Task: estimate the r2SCAN0 result for B2O3 (boric oxide) [Cc, monoclinic].
Answer: energy of formation -2.52 eV per atom
In experiments on B2O3 (phase not stated), the formation enthalpy is -306.1 kcal/mol (298 K).

Q: What does r2SCAN+rVV10 give for ZnInAlAs2Te [Cm, monoclinic]?
A: The energy of formation is -0.47 eV per atom.

Task: estimate the r2SCAN+rVV10 result for Sb2Te3 (antimony tritelluride) [Pnma, orthorhombic].
Answer: energy of formation -0.10 eV per atom
As measured, Sb2Te3 (R-3m) has a formation enthalpy of -58.9 kJ/mol (at 298 K, by electromotive force measurements).

Q: What does r²SCAN give for Zn2O [Cmc21, orthorhombic]?
A: The energy of formation is -1.06 eV per atom.

Q: What does r²SCAN give for Ba4ZrIr2O12 [R-3m, rhombohedral]?
A: The energy of formation is -2.37 eV per atom.

Task: estimate the r²SCAN result for CuSc3O5 [Pm, monoclinic].
Answer: energy of formation -3.23 eV per atom

Task: estimate the r²SCAN result for LaPtNbO6 [P21/m].
Answer: energy of formation -2.44 eV per atom

Q: What does r2SCAN+rVV10 give for CuPtS2 [I41/amd, tetragonal]?
A: The energy of formation is -0.20 eV per atom.

Task: estimate the r²SCAN result for LaYH4 [R-3m].
Answer: energy of formation -0.74 eV per atom

Task: estimate the r²SCAN result for Hf2Ti3N4 [P-3m1, trigonal].
Answer: energy of formation -1.73 eV per atom

Q: What does r²SCAN give for Zr3MoN5 [Pmc21, orthorhombic]?
A: The energy of formation is -1.48 eV per atom.

Q: What does r²SCAN give for MnSn2 (manganese distannide) [I4/mcm, tetragonal]?
A: The energy of formation is 0.01 eV per atom.
Experiment gives it a formation enthalpy of -27.4 kJ/mol (tetragonal, 298 K).